DFT results

DFT-PBEsol predicts that hexagonal CuFeSi [P6₃/mmc] (remark: not the ground state; without LO-TO splitting) has a highest phonon wavenumber at q = 0 (without LO–TO splitting) of 386 cm-1.

DFT-PBEsol gives tetragonal Ni₄ZrHf₂P₄ [I4̄2m] (remark: without LO-TO splitting) a highest phonon wavenumber at q = 0 (without LO–TO splitting) of 409 cm-1.

MACE-MPA-0 (machine-learned potential) gives tetragonal GaFeCr₂N [P4/mmm] (remark: without LO-TO splitting) a highest phonon wavenumber at q = 0 (without LO–TO splitting) of 447 cm-1.

DFT-r2SCAN predicts that Mg2FeH6 [Fm-3m] (+6.75% shear strain between [110] and [001]) (remark: without LO-TO splitting) has a highest phonon wavenumber at q = 0 (without LO–TO splitting) of 1984 cm-1. When unstrained Mg2FeH6 (Fm-3m) is measured, the highest zone-centre phonon is 1873 cm⁻¹ (Raman and inelastic neutron scattering).

DFT-r2SCAN predicts that cubic PbRuNbLi [F4̄3m] (remark: without LO-TO splitting) has a highest phonon wavenumber at q = 0 (without LO–TO splitting) of 389 cm-1.

MACE-MPA-0 (machine-learned potential) predicts that orthorhombic ZnCdPb₂Se₄ [Pmmm] (remark: without LO-TO splitting) has a highest phonon wavenumber at q = 0 (without LO–TO splitting) of 162 cm-1.

DFT-PBEsol gives L21 InNi₂U (under biaxial strain of +3.6% in the (001) plane) (remark: without LO-TO splitting) a highest phonon wavenumber at q = 0 (without LO–TO splitting) of 169 cm-1.

MACE-MPA-0 (machine-learned potential) gives tetragonal Cd₆HgTe₇ [I4̄m2] (remark: without LO-TO splitting) a highest phonon wavenumber at q = 0 (without LO–TO splitting) of 149 cm-1.

CHGNet 0.3.0 (machine-learned potential) predicts that a sheet of TaS2 (remark: without LO-TO splitting) has a highest phonon wavenumber at q = 0 (without LO–TO splitting) of 303 cm-1.

DFT-r2SCAN gives tetragonal UK₂O₄ [I4/mmm] ((100) in-plane biaxial strain of +3%, no out-of-plane cell relaxation) (remark: without LO-TO splitting) a highest phonon wavenumber at q = 0 (without LO–TO splitting) of 678 cm-1.

PET-OMat-S (machine-learned potential) predicts that tetragonal In₅AgNi₃ [I4̄m2] (remark: without LO-TO splitting) has a highest phonon wavenumber at q = 0 (without LO–TO splitting) of 196 cm-1.

PET-OMAD-S (machine-learned potential) gives Be3CdCu3S7 [R3m] (remark: without LO-TO splitting) a highest phonon wavenumber at q = 0 (without LO–TO splitting) of 565 cm-1.

Stillinger-Weber (force field) gives trigonal ZnHg₅S₃Se₃ [P3m1] (remark: without LO-TO splitting) a highest phonon wavenumber at q = 0 (without LO–TO splitting) of 401 cm-1.

MACE-MPA-0 (machine-learned potential) predicts that tetragonal NiRuBi₂O₆ [P4/mmm] (remark: without LO-TO splitting) has a highest phonon wavenumber at q = 0 (without LO–TO splitting) of 707 cm-1.

PET-OMat-S+D3(BJ) (machine-learned potential) gives monoclinic C₄H₃N₃ [Pc] (pressure: 1.5 GPa) (remark: without LO-TO splitting) a highest phonon wavenumber at q = 0 (without LO–TO splitting) of 3202 cm-1.

DFT-r2SCAN predicts that tetragonal CsO₂ [I4/mmm] ((001) in-plane biaxial strain of +2.4%, no out-of-plane cell relaxation) (remark: without LO-TO splitting) has a highest phonon wavenumber at q = 0 (without LO–TO splitting) of 1193 cm-1. When unstrained CsO2 (I4/mmm) is measured, the highest zone-centre phonon is 1134 cm⁻¹ (powder, 295 K, Raman).

PET-MAD-S 1.6 (machine-learned potential) gives orthorhombic CuLaCaSSe₂ [Cmcm] (remark: without LO-TO splitting) a highest phonon wavenumber at q = 0 (without LO–TO splitting) of 263 cm-1.

PET-OMat-S (machine-learned potential) predicts that Fe2PtNi3 [P4/mmm] (remark: without LO-TO splitting) has a highest phonon wavenumber at q = 0 (without LO–TO splitting) of 271 cm-1.

PET-OMAD-S (machine-learned potential) predicts that monoclinic PtPdZr₁₀ [C2/m] (remark: without LO-TO splitting) has a highest phonon wavenumber at q = 0 (without LO–TO splitting) of 203 cm-1.

PET-OMat-S (machine-learned potential) gives trigonal Sn₃In₃Pd₄ [P3m1] (remark: without LO-TO splitting) a highest phonon wavenumber at q = 0 (without LO–TO splitting) of 160 cm-1.

rVV10 predicts that monoclinic SnNbHf₂S₈ [P2/m] (remark: without LO-TO splitting) has a highest phonon wavenumber at q = 0 (without LO–TO splitting) of 326 cm-1.

DFT-PBEsol gives Sr2SbTaO6 [R-3] (at 6 GPa) (remark: without LO-TO splitting) a highest phonon wavenumber at q = 0 (without LO–TO splitting) of 771 cm-1.

DFT-r2SCAN predicts that NbIrCoCu [F-43m] (remark: without LO-TO splitting) has a highest phonon wavenumber at q = 0 (without LO–TO splitting) of 221 cm-1.

DFT-PBEsol predicts that rhombohedral Li₃SbSSe₃ [R3m] (remark: without LO-TO splitting) has a highest phonon wavenumber at q = 0 (without LO–TO splitting) of 408 cm-1.

Stillinger-Weber (force field) gives monoclinic HgCd₂S₂Te [Cm] (remark: without LO-TO splitting) a highest phonon wavenumber at q = 0 (without LO–TO splitting) of 361 cm-1.

MACE-MPA-0 (machine-learned potential) predicts that tetragonal GaPt₉Sc₂ [P4/mmm] (remark: without LO-TO splitting) has a highest phonon wavenumber at q = 0 (without LO–TO splitting) of 243 cm-1.

DFT-PBEsol gives monoclinic AgC₅N₆H₃ [P2₁/c] (-1.2% [001] uniaxial strain) (remark: without LO-TO splitting) a highest phonon wavenumber at q = 0 (without LO–TO splitting) of 3076 cm-1.

DFT-PBEsol predicts that trigonal PbSrTeO₆ [P312] (remark: without LO-TO splitting) has a highest phonon wavenumber at q = 0 (without LO–TO splitting) of 655 cm-1.

GFN1-xTB (tight binding) gives orthorhombic Al₄InP₂As₃ [Imm2] (remark: without LO-TO splitting) a highest phonon wavenumber at q = 0 (without LO–TO splitting) of 418 cm-1.

MACE-MPA-0 (machine-learned potential) gives Mn2SeTe [P3m1] (remark: not the ground state; without LO-TO splitting) a highest phonon wavenumber at q = 0 (without LO–TO splitting) of 199 cm-1.

SevenNet-l3i5 (machine-learned potential) gives tetragonal CuGeP₂ [I4̄2d] (remark: without LO-TO splitting) a highest phonon wavenumber at q = 0 (without LO–TO splitting) of 343 cm-1.

DFT-r2SCAN predicts that YMnGe2 [Cmcm] (remark: not the ground state; doubtful; without LO-TO splitting) has a highest phonon wavenumber at q = 0 (without LO–TO splitting) of 318 cm-1.